## oldhamite (CaS), +2.4% biaxial strain in the (111) plane, other dimensions held
GGA-PBE results
static dielectric constant: 13.7
experimental value: unstrained CaS (Fm-3m): static permittivity 9.3

## SnGeSeS₃ (P1)
GGA-PBEsol results
longest distance from Sn to its first shell of neighbours: 2.540 Å

## TiCrC₂ (P4/mmm)
MACE-MPA-0 (machine-learned potential) results
remark: not the ground state
lowest optical phonon at the zone centre (negative if imaginary): 192.1 cm⁻¹

## cubic CsPbBr₃
MACE-MPA-0 (machine-learned potential) results
bulk modulus: 21 GPa
experimental value: CsPbBr3 (orthorhombic perovskite, Pnma): bulk modulus 17.5 GPa (300 K, high-pressure synchrotron powder XRD)

## CdHg₂Zn₂Te₅ (Imm2), +1.5% uniaxial strain along [100]
PET-OMAD-S+D3(BJ) (machine-learned potential) results
volume: 30.7 Å³ per atom

## ordered Zr₀.₅Ti₀.₅Si (Pmc2₁)
GGA-PBE results
formation energy: -0.82 eV per atom

## LaYO₃ (P3̄m1)
mBJ results
remark: doubtful
electron effective mass: 2.97 electron masses

## YZrPt₄ (F4̄3m)
PET-OMat-S (machine-learned potential) results
shear modulus (Hill average): 52.00 GPa
Young's modulus (Hill average): 142.2 GPa
elastic constant C11: 254.2 GPa
elastic constant C12: 139.7 GPa
elastic constant C44: 48.77 GPa

## Ta₂NbP₃ (P6̄2m)
GGA-PBE results
remark: doubtful: it includes the strain energy of another functional's geometry
formation energy: -1.00 eV per atom

## B₄P₃N (P4̄3m)
DFT-LDA results
theoretical band gap: 0.59 eV

## CoNi₂Cu (P4mm), -1% biaxial strain in the (001) plane
MACE-MPA-0 (machine-learned potential) results
volume: 11.1 Å³ per atom

## ordered W₀.₅Mo₀.₅Se₂ (P6̄m2), +1.2% biaxial strain in the (0001) plane
GFN1-xTB (tight binding) results
electron effective mass: 0.98 electron masses

## Zn2CdO3 (Cmc21), +1% biaxial strain in the (001) plane
GGA-PBE results
longest distance from O to its first shell of neighbours: 2.266 Å
strain normal to the (001) plane: -1.137 %

## ordered GeS₀.₅Se₀.₅, free-standing 2D crystal, +1% biaxial strain in its plane
HSE06@PBE results
theoretical band gap: 1.61 eV

## In₂GaAl₃N₆ (P3m1)
PET-OMat-S (machine-learned potential) results
formation energy: -0.71 eV per atom

## Ga2AlAs3 (P3m1), -0.75% biaxial strain in the (0001) plane
GGA-PBEsol results
volume: 22.5 Å³ per atom

## Rb2BaMgP2O8 (P-3m1)
SevenNet-0+D3(BJ) (machine-learned potential) results
lowest optical phonon at the zone centre (negative if imaginary): 17.99 cm⁻¹

## Mg₂SnSiO₆ (Cm), on the lattice of Mg2SiGeO6
vdW-DF-cx results
theoretical band gap: 2.85 eV

## InGa2N3 (P3m1), +2.25% shear strain between [11-20] and [0001]
HSE06@PBE results
theoretical smallest direct gap: 1.355 eV

## ferroelectric LiTaO₃ (R3c)
GGA-PBE results
remark: without LO-TO splitting
highest zone-center phonon: 889 cm⁻¹

## K₂NF (P6̄m2), at 5 GPa
GGA-PBEsol results
density of states within about 0.2 eV of the Fermi level: 0.647 states/eV per atom

## SiGe5P8 (Pm), at 3 GPa
r²SCAN results
longest distance from Ge to its first shell of neighbours: 2.346 Å
change in volume: -4.459 %

## Co4HfZrSi4 (Cmmm), +4.5% shear strain between [001] and [100]
GGA-PBE results
density of states within about 0.2 eV of the Fermi level: 0.530 states/eV per atom

## Nb₂O₅ (Pmm2)
GGA-PBEsol results
volume: 12.2 Å³ per atom
experimental value: Nb2O5 (C2/c): volume 11.91 Å³/atom (diffraction)

## PdNiSi2 (Pmn21)
GGA-PBEsol results
volume: 13.3 Å³ per atom

## Mn₅B₂Si (I4/mcm)
vdW-DF results
remark: doubtful: it includes the strain energy of another functional's geometry
formation energy: -0.35 eV per atom

## Li₃La (Pm3̄m)
SCAN results
density of states within about 0.2 eV of the Fermi level: 1.324 states/eV per atom
mean Fermi velocity: 1.322 10⁵ m/s
energy relative to the Fm-3m structure: 78.16 meV/atom

## hexagonal GeSb4Te7 (P-3m1), -2.4% biaxial strain in the (0001) plane
DFT-LDA results
lowest optical phonon at the zone centre (negative if imaginary): 20.38 cm⁻¹

## rhombohedral KNbO₃ (R3m)
GGA-PBEsol results
formation energy: -2.59 eV per atom
experimental value: KNbO3 (orthorhombic perovskite, Amm2): formation enthalpy -1336 kJ/mol (powder, 298 K, oxide melt solution calorimetry with thermochemical cycle)

## CsCl-type RuSi (Pm-3m)
PET-MAD-S 1.6 (machine-learned potential) results
remark: without LO-TO splitting
highest zone-center phonon: 246 cm⁻¹

## CdSnO3 (R3m)
r²SCAN results
lattice constant a: 3.513 Å
lattice constant c: 18.87 Å
density: 6.893 g/cm³
mean distance to the nearest neighbour: 2.143 Å
shortest distance from Sn to another atom: 2.079 Å
experimental value: CdSnO3 (perovskite type, Pnma): density 7.615 g/cm³ (X-ray cell volume)

## Cd3Sn3SSe5 (P3m1)
PBE+D3 results
formation energy: -0.41 eV per atom